According to HSE06+D3, antimony(III) telluride (space group Pnma) has a volume of 31 Å³/atom. Experiment gives Sb2Te3 (R-3m) a volume of 31.24 Å³/atom (diffraction). According to HSE06, SnTi2CaO6 (space group Amm2) has a volume of 13 Å³/atom. At the r2SCAN level, Pd2Ba2Ge (space group Fdd2) shows a volume of 26 Å³/atom. At the r2SCAN level, Sc3MgAg4 (space group P4/mmm) shows a volume of 20 Å³/atom. At the HSE06 level, WSnCu6S8 (space group P-4m2) shows a volume of 19 Å³/atom. According to r2SCAN, IrFeMg (space group Imma) has a volume of 15 Å³/atom. According to r²SCAN+rVV10, AuK5Cl4 (space group C2/m) has a volume of 31 Å³/atom. At the r2SCAN level, calcium nitride (space group P-3m1) shows a volume of 17 Å³/atom.